| crystal | space group | system | method | remark | result | experimental value |
|---|---|---|---|---|---|---|
| trigonal Ga4Al2As3Sb3 | P3m1 | - | SG4 | - | elastic stiffness coefficient c44 28.96 GPa; Poisson's ratio (Hill) 0.275; empirically predicted hardness H_V 4.820 GPa; longitudinal wave velocity of the polycrystalline aggregate 4.540 km/s; polycrystalline transverse sound velocity 2.530 km/s; elastic Debye temperature θ_D 284.6 K | - |
| SiGe | P63mc | - | GFN1-xTB (tight binding) | - | elastic stiffness coefficient c44 32.20 GPa; Poisson's ratio (Hill) 0.283; empirically predicted hardness H_V 5.852 GPa; longitudinal wave velocity of the polycrystalline aggregate 5.955 km/s; polycrystalline transverse sound velocity 3.275 km/s; elastic Debye temperature θ_D 381.4 K | - |
| rhombohedral Hf2TaMn3 | R-3m | - | MACE-MPA-0 (machine-learned potential) | - | elastic stiffness coefficient c44 47.30 GPa; Poisson's ratio (Hill) 0.346; longitudinal wave velocity of the polycrystalline aggregate 4.804 km/s; polycrystalline transverse sound velocity 2.330 km/s; elastic Debye temperature θ_D 310.9 K | - |
| tetragonal MgSc2Fe | P4/mmm | - | DFT (PBEsol) | doubtful: differences from other cells or methods may come from unequal k-meshes, smearings or other settings | elastic stiffness coefficient c44 45.88 GPa | - |
| hexagonal Mn2IrN | P-6m2 | - | SevenNet-0 (machine-learned potential) | - | elastic stiffness coefficient c44 20.92 GPa; Poisson's ratio (Hill) 0.447; longitudinal wave velocity of the polycrystalline aggregate 5.476 km/s; polycrystalline transverse sound velocity 1.692 km/s; elastic Debye temperature θ_D 255.3 K | - |
| tetragonal Sc2LiGa2 | P4/mbm | - | SevenNet-l3i5 (machine-learned potential) | doubtful: it relaxed to a cell whose proportions differ from the given one's by over 8% | elastic stiffness coefficient c44 36.84 GPa; Poisson's ratio (Hill) 0.346; longitudinal wave velocity of the polycrystalline aggregate 4.809 km/s; polycrystalline transverse sound velocity 2.333 km/s; elastic Debye temperature θ_D 289.2 K | - |
| trigonal Sb2Au2Sn | P3m1 | - | PET-MAD-S 1.6 (machine-learned potential) | - | elastic stiffness coefficient c44 21.23 GPa; Poisson's ratio (Hill) 0.405; longitudinal wave velocity of the polycrystalline aggregate 2.777 km/s; polycrystalline transverse sound velocity 1.109 km/s; elastic Debye temperature θ_D 127.7 K | - |
| rhombohedral KDyTe2 | R-3m | - | MACE-MPA-0 (machine-learned potential) | - | elastic stiffness coefficient c44 16.99 GPa; Poisson's ratio (Hill) 0.255; longitudinal wave velocity of the polycrystalline aggregate 3.146 km/s; polycrystalline transverse sound velocity 1.804 km/s; elastic Debye temperature θ_D 180.4 K | - |
| tetragonal Ga4C2SSe | I-4 | constrained to the Al4C2SSe lattice | PET-OMat-S+D3(BJ) (machine-learned potential) | - | elastic stiffness coefficient c44 94.53 GPa; Poisson's ratio (Hill) 0.271; longitudinal wave velocity of the polycrystalline aggregate 6.209 km/s; polycrystalline transverse sound velocity 3.483 km/s; elastic Debye temperature θ_D 460.9 K | - |
| hexagonal Au2SnSb | P-6m2 | - | PET-OMat-S (machine-learned potential) | - | elastic stiffness coefficient c44 16.40 GPa; Poisson's ratio (Hill) 0.380; longitudinal wave velocity of the polycrystalline aggregate 3.050 km/s; polycrystalline transverse sound velocity 1.344 km/s; elastic Debye temperature θ_D 156.4 K | - |
| rhombohedral Cd2Zn2SSe3 | R3m | - | Stillinger-Weber (force field) | - | elastic stiffness coefficient c44 28.93 GPa; Poisson's ratio (Hill) 0.284; longitudinal wave velocity of the polycrystalline aggregate 4.503 km/s; polycrystalline transverse sound velocity 2.475 km/s; elastic Debye temperature θ_D 283.4 K | - |
| tetragonal Nb7Pb | I4/mmm | - | MACE-MPA-0 (machine-learned potential) | - | elastic stiffness coefficient c44 35.85 GPa; Poisson's ratio (Hill) 0.400; longitudinal wave velocity of the polycrystalline aggregate 4.883 km/s; polycrystalline transverse sound velocity 1.995 km/s; elastic Debye temperature θ_D 252.9 K | - |
| hexagonal Ta4Pt3 | P6/mmm | - | EAM (force field) | - | elastic stiffness coefficient c44 33.61 GPa; Poisson's ratio (Hill) 0.377; longitudinal wave velocity of the polycrystalline aggregate 3.730 km/s; polycrystalline transverse sound velocity 1.656 km/s; elastic Debye temperature θ_D 214.7 K | - |
| In5AgSeS7 | R3m | - | PET-OMat-S (machine-learned potential) | - | elastic stiffness coefficient c44 15.60 GPa; Poisson's ratio (Hill) 0.358; longitudinal wave velocity of the polycrystalline aggregate 4.138 km/s; polycrystalline transverse sound velocity 1.948 km/s; elastic Debye temperature θ_D 225.7 K | - |
| tetragonal Ir2CoAl3 | P4/mmm | - | MACE-MPA-0 (machine-learned potential) | - | elastic stiffness coefficient c44 129.4 GPa; Poisson's ratio (Hill) 0.289; longitudinal wave velocity of the polycrystalline aggregate 5.957 km/s; polycrystalline transverse sound velocity 3.247 km/s; elastic Debye temperature θ_D 458.7 K | - |
| tetragonal FeCo2InN | P4/mmm | - | PET-OMat-S (machine-learned potential) | - | elastic stiffness coefficient c44 80.51 GPa; Poisson's ratio (Hill) 0.246; longitudinal wave velocity of the polycrystalline aggregate 5.431 km/s; polycrystalline transverse sound velocity 3.150 km/s; elastic Debye temperature θ_D 462.0 K | - |
| rhombohedral Ti6NO | R-3 | - | SevenNet-l3i5 (machine-learned potential) | - | elastic stiffness coefficient c44 53.54 GPa; Poisson's ratio (Hill) 0.305; longitudinal wave velocity of the polycrystalline aggregate 6.045 km/s; polycrystalline transverse sound velocity 3.200 km/s; elastic Debye temperature θ_D 441.2 K | - |
| trigonal CuCo3Au3In3 | P3m1 | - | PET-OMat-S (machine-learned potential) | - | elastic stiffness coefficient c44 27.74 GPa; Poisson's ratio (Hill) 0.413; longitudinal wave velocity of the polycrystalline aggregate 3.324 km/s; polycrystalline transverse sound velocity 1.279 km/s; elastic Debye temperature θ_D 166.5 K | - |
| hexagonal CaMgGe | P-62m | - | DFT (LDA) | - | elastic stiffness coefficient c44 50.75 GPa; Poisson's ratio (Hill) 0.170; longitudinal wave velocity of the polycrystalline aggregate 5.789 km/s; polycrystalline transverse sound velocity 3.651 km/s; elastic Debye temperature θ_D 428.4 K | - |
| tetragonal MgHgPb2P4 | I-4 | - | PBEsol+D3 | - | elastic stiffness coefficient c44 32.72 GPa; Poisson's ratio (Hill) 0.333; longitudinal wave velocity of the polycrystalline aggregate 3.929 km/s; polycrystalline transverse sound velocity 1.965 km/s; elastic Debye temperature θ_D 222.1 K | - |
| tetragonal AgIn3P2Te2 | P-4m2 | - | N12 | - | elastic stiffness coefficient c44 26.48 GPa; Poisson's ratio (Hill) 0.322; longitudinal wave velocity of the polycrystalline aggregate 3.842 km/s; polycrystalline transverse sound velocity 1.969 km/s; elastic Debye temperature θ_D 214.0 K | - |
| chalcopyrite cadmium germanium arsenide | - | - | DFT (r2SCAN) | - | elastic stiffness coefficient c44 42.34 GPa; Poisson's ratio (Hill) 0.284; longitudinal wave velocity of the polycrystalline aggregate 4.322 km/s; polycrystalline transverse sound velocity 2.374 km/s; elastic Debye temperature θ_D 268.6 K | C44 = 42.1 GPa (chalcopyrite, single crystal, 290 K, ultrasonic wave velocity), Poisson's ratio = 0.315, longitudinal speed of sound = 3.78 km/s, Debye temperature = 240.9 K (chalcopyrite, calorimetric, extrapolated to 0 K) |
| tetragonal Sc5Ta4S | I4/mmm | - | DFT (PBEsol) | - | elastic stiffness coefficient c44 46.48 GPa; Poisson's ratio (Hill) 0.278; longitudinal wave velocity of the polycrystalline aggregate 4.417 km/s; polycrystalline transverse sound velocity 2.448 km/s; elastic Debye temperature θ_D 297.9 K | - |
| tetragonal Ti2Mn2VFeAl2 | P-4m2 | - | PET-OMat-S (machine-learned potential) | - | elastic stiffness coefficient c44 95.20 GPa; Poisson's ratio (Hill) 0.272; longitudinal wave velocity of the polycrystalline aggregate 6.197 km/s; polycrystalline transverse sound velocity 3.468 km/s; elastic Debye temperature θ_D 481.6 K | - |